Task: estimate the r2SCAN result for Sr-gehlenite (Sr2Al2SiO7) (Cmm2).
Answer: magnetic moment 0.00 μB per atom

Task: estimate the r2SCAN result for LiTa11Si24 (C2).
Answer: magnetic moment 0.00 μB per atom

Q: What does r2SCAN give for ReBe16Sn15As32 (P-4) (remark: the magnetic order is undecided)?
A: The magnetic moment is 0.02 μB per atom.

Q: What does r2SCAN give for AuHf7O16 (P1) (remark: the magnetic order is undecided)?
A: The magnetic moment is 0.04 μB per atom.

Q: What does r2SCANh give for Ca7CdTi16O40 (Fmm2)?
A: The magnetic moment is 0.00 μB per atom.

Q: What does r2SCAN+rVV10 give for GaSn2Bi (I-42d)?
A: The magnetic moment is 0.00 μB per atom.

Q: What does r2SCAN give for BaPt6B4 (P-3m1)?
A: The magnetic moment is 0.00 μB per atom.

Q: What does r2SCAN give for Pd8AgAu2 (C2/m) (remark: the magnetic order is undecided)?
A: The magnetic moment is 0.18 μB per atom.

Q: What does PBEsol give for Hf4CN (I41md)?
A: The magnetic moment is 0.00 μB per atom.

Task: estimate the HSE06 result for GeO (P2_12_12_1).
Answer: magnetic moment 0.00 μB per atom

Task: estimate the r2SCAN+rVV10 result for Hg2NpO4 (C2/c).
Answer: magnetic moment 0.00 μB per atom

Task: estimate the r2SCAN+rVV10 result for ThTaN3 (Pnma).
Answer: magnetic moment 0.00 μB per atom

Task: estimate the PBEsol result for Sc5AsSe4 (Immm).
Answer: magnetic moment 0.00 μB per atom

Q: What does r2SCANh give for Lu6ZnIn5O18 (Cm) (remark: the magnetic order is undecided)?
A: The magnetic moment is 0.03 μB per atom.

Task: estimate the r2SCAN+rVV10 result for Ti6ON2 (P4_2/mnm).
Answer: magnetic moment 0.00 μB per atom

Task: estimate the r2SCAN result for Sr2Fe2O5 (Fmmm).
Answer: magnetic moment 0.00 μB per atom

Q: What does r2SCAN give for Na3CaMnN3 (C2/m)?
A: The magnetic moment is 0.00 μB per atom.

Task: estimate the r2SCAN+rVV10 result for AgTa2Te4 (Pm).
Answer: magnetic moment 0.00 μB per atom

Task: estimate the r2SCAN+U result for Ba7Ti20IrO36 (P1) (remark: the magnetic order is undecided).
Answer: magnetic moment 0.02 μB per atom

Task: estimate the HSE06 result for Ag2CdSiSeS3 (Cm).
Answer: magnetic moment 0.00 μB per atom

Task: estimate the r2SCAN result for Sr15SnNb8O24N8 (Cm).
Answer: magnetic moment 0.00 μB per atom

Q: What does r2SCANh give for MgGa2SnN4 (I-42m)?
A: The magnetic moment is 0.00 μB per atom.

Q: What does r2SCAN+U give for normal spinel MgAl2O4?
A: The magnetic moment is 0.00 μB per atom.

Task: estimate the HSE06 result for LuZnFeO4 (P2/m).
Answer: magnetic moment 0.00 μB per atom

Q: What does r2SCAN give for Na3CuO2 (P42/mnm)?
A: The magnetic moment is 0.00 μB per atom.

Q: What does OFR2 give for Fe3Si (Fm-3m)?
A: The magnetic moment is 1.24 μB per atom.
Measurements on it find a saturation moment per atom of 1.2 μB (saturation magnetization).

Q: What does r2SCAN give for RbPt4Ge4 (I4/m)?
A: The magnetic moment is 0.00 μB per atom.

Q: What does r2SCAN+rVV10 give for Rh2BiSb (P-6m2)?
A: The magnetic moment is 0.00 μB per atom.

Q: What does r2SCAN+rVV10 give for Ag2SiF6 (P-3m1)?
A: The magnetic moment is 0.00 μB per atom.

Q: What does r2SCAN give for Fe4CoGa (P4/mmm)?
A: The magnetic moment is 2.04 μB per atom.

Task: estimate the r2SCAN result for YNi47Cu16 (I4/mmm) (remark: the magnetic order is undecided).
Answer: magnetic moment 0.39 μB per atom

Q: What does r2SCAN give for KCu7S4 (P1)?
A: The magnetic moment is 0.00 μB per atom.